Computed values

Pt8Ta (I4/mmm, No. 139), -0.8% uniaxial strain along [100] / r2SCAN+D3(BJ)-ATM / cell volume per atom 15.3 Å³/atom
Li2AuHf (F-43m, No. 216) / HSE / cell volume per atom 16.7 Å³/atom
PdSe (P42/mmc, No. 131), at 3 GPa / vdW-DF3-opt1 / cell volume per atom 20.9 Å³/atom [experiment: PdSe (P42/mbc) at ambient pressure: volume = 19.50 Å³/atom (153 K, diffraction)]
Pd4Hf3Lu (Cm, No. 8) / MACE-MPA-0 (machine-learned potential) / cell volume per atom 19.3 Å³/atom
triclinic RuP4 / GGA-PBEsol / cell volume per atom 15.3 Å³/atom [experiment: volume = 15.44 Å³/atom (diffraction)]
Ta2Si3C4Ge (I-4m2), -3% biaxial strain in the (110) plane / MS-PBEl / cell volume per atom 13.3 Å³/atom
SnNaN (P63mc, No. 186) / PBEsol+D3 / cell volume per atom 16.8 Å³/atom [experiment: volume = 17.44 Å³/atom (220 K, diffraction)]
ordered Ga0.5Al0.5P (P-4m2, No. 115), at 1.5 GPa / GFN1-xTB (tight binding) / cell volume per atom 21.4 Å³/atom